Ca4N2HI (R-3m) by PET-MAD-S 1.6+D3(BJ) (machine-learned potential) (remark: without LO-TO splitting) → highest phonon wavenumber at q = 0 (without LO–TO splitting) 814 cm^-1
ZrCu2Ga (Fm-3m) by PBEsol (remark: without LO-TO splitting) → highest phonon wavenumber at q = 0 (without LO–TO splitting) 214 cm^-1
Cu₂GaBS₄ (I4̄, #82), ε = +4.5% along [100], all other strain components zero by r²SCAN (remark: without LO-TO splitting) → highest phonon wavenumber at q = 0 (without LO–TO splitting) 572 cm^-1
In₅N₂As₃ (R3m, #160), at a pressure of 3 GPa by r²SCAN (remark: without LO-TO splitting) → highest phonon wavenumber at q = 0 (without LO–TO splitting) 542 cm^-1
Y2OSeF2 (R-3m) by SevenNet-l3i5 (machine-learned potential) (remark: without LO-TO splitting) → highest phonon wavenumber at q = 0 (without LO–TO splitting) 488 cm^-1
hafnium trisulfide (HfS₃) (P2₁/m, #11), ε = +3% along [100], all other strain components zero by HSE06+D3 (remark: without LO-TO splitting) → highest phonon wavenumber at q = 0 (without LO–TO splitting) 554 cm^-1 [experiment: unstrained HfS3 (P21/m): highest zone-centre phonon 524 cm⁻¹ (298 K, Ag mode, Raman)]
VHfS₃Se (P3m1, #156) by rVV10 (remark: without LO-TO splitting) → highest phonon wavenumber at q = 0 (without LO–TO splitting) 333 cm^-1
WMo3SSe7 (P3m1) by r2SCAN+D3(BJ) (remark: without LO-TO splitting) → highest phonon wavenumber at q = 0 (without LO–TO splitting) 437 cm^-1
NiAs-type cobalt monosulfide by SevenNet-0 (machine-learned potential) (remark: without LO-TO splitting) → highest phonon wavenumber at q = 0 (without LO–TO splitting) 309 cm^-1
Sr₆S₅Te (C2/m, #12) by PET-OMAD-S (machine-learned potential) (remark: without LO-TO splitting) → highest phonon wavenumber at q = 0 (without LO–TO splitting) 242 cm^-1
PbZnSSe (P6₃mc, #186), at a pressure of 1 GPa by rVV10 (remark: without LO-TO splitting) → highest phonon wavenumber at q = 0 (without LO–TO splitting) 241 cm^-1
LiAgCl₂ (I4̄2d, #122) by SevenNet-l3i5+D3(BJ) (machine-learned potential) (remark: without LO-TO splitting) → highest phonon wavenumber at q = 0 (without LO–TO splitting) 364 cm^-1
ordered HfS₀.₅Se₁.₅ (P1̄, #2) by r2SCAN+rVV10 (remark: without LO-TO splitting) → highest phonon wavenumber at q = 0 (without LO–TO splitting) 301 cm^-1
ordered Mg₀.₂₅Cd₀.₂₅Zn₀.₅ (I4̄m2, #119) by PET-OMat-S (machine-learned potential) (remark: without LO-TO splitting) → highest phonon wavenumber at q = 0 (without LO–TO splitting) 220 cm^-1
ZrW₂Mo₅ (I4/mmm, #139), with the lattice vectors of TaW₂Mo₅ by r²SCAN (remark: without LO-TO splitting) → highest phonon wavenumber at q = 0 (without LO–TO splitting) 275 cm^-1
Na2YBiTe3Se (Pm), -2% biaxial strain in the (010) plane by r²SCAN (remark: without LO-TO splitting) → highest phonon wavenumber at q = 0 (without LO–TO splitting) 181 cm^-1
Sr₂CrO₂Cl₂ (I4/mmm, #139) by PBEsol (remark: not the ground state; without LO-TO splitting) → highest phonon wavenumber at q = 0 (without LO–TO splitting) 527 cm^-1
SrCu2Sn2 (C2/m), -1% uniaxial strain along [001] by r²SCAN (remark: without LO-TO splitting) → highest phonon wavenumber at q = 0 (without LO–TO splitting) 209 cm^-1
ScInCO (P6₃mc, #186) by MACE-MPA-0 (machine-learned potential) (remark: without LO-TO splitting) → highest phonon wavenumber at q = 0 (without LO–TO splitting) 474 cm^-1
CaHg₂Cd₂S₅ (Imm2, #44) by r²SCAN (remark: without LO-TO splitting) → highest phonon wavenumber at q = 0 (without LO–TO splitting) 323 cm^-1
Pb₆SnTe₇ (R3̄m, #166) by PET-MAD-S 1.6 (machine-learned potential) (remark: without LO-TO splitting) → highest phonon wavenumber at q = 0 (without LO–TO splitting) 124 cm^-1
SrCdSSe (R3m, #160) by PET-OMat-S+D3(BJ) (machine-learned potential) (remark: without LO-TO splitting) → highest phonon wavenumber at q = 0 (without LO–TO splitting) 219 cm^-1
Zr2N2S (P-3m1) by PBEsol (remark: without LO-TO splitting) → highest phonon wavenumber at q = 0 (without LO–TO splitting) 593 cm^-1
BaSrPb4Te6 (C2/m) by PBEsol (remark: without LO-TO splitting) → highest phonon wavenumber at q = 0 (without LO–TO splitting) 147 cm^-1
AgCuZnGeTe₄ (I4̄, #82), -1.5% (001) biaxial strain by PBEsol (remark: without LO-TO splitting) → highest phonon wavenumber at q = 0 (without LO–TO splitting) 220 cm^-1
ordered Ni₃Te₁.₅Se₀.₅ (R3, #146), with the lattice vectors of Pd₆Te₃Se by MACE-MPA-0 (machine-learned potential) (remark: without LO-TO splitting) → highest phonon wavenumber at q = 0 (without LO–TO splitting) 183 cm^-1
reidite (zirconium orthosilicate) (I4₁/a, #88), +1.6% (001) biaxial strain by r²SCAN (remark: without LO-TO splitting) → highest phonon wavenumber at q = 0 (without LO–TO splitting) 860 cm^-1 [experiment: unstrained ZrSiO4 (I41/a): highest zone-centre phonon 887 cm⁻¹ (298 K, Raman)]
V₃S₂ (I4/mmm, #139) by HSE06+D3(BJ) (remark: doubtful: it relaxed to a cell whose proportions differ from the given one's by over 8%; without LO-TO splitting) → highest phonon wavenumber at q = 0 (without LO–TO splitting) 439 cm^-1
chalcopyrite cadmium silicon arsenide, +1% (100) biaxial strain by HISS (remark: without LO-TO splitting) → highest phonon wavenumber at q = 0 (without LO–TO splitting) 406 cm^-1
MnAlSn (Pnma, #62) by HSE06 (remark: without LO-TO splitting) → highest phonon wavenumber at q = 0 (without LO–TO splitting) 393 cm^-1
Ir₅Pt (Cmmm, #65), +2% (001) biaxial strain, out-of-plane dimension fixed by PBEsol (remark: without LO-TO splitting) → highest phonon wavenumber at q = 0 (without LO–TO splitting) 182 cm^-1
ordered Hf₀.₅Zr₀.₅STe (Cm, #8), +2% (100) biaxial strain by r2SCAN+D3(BJ) (remark: without LO-TO splitting) → highest phonon wavenumber at q = 0 (without LO–TO splitting) 298 cm^-1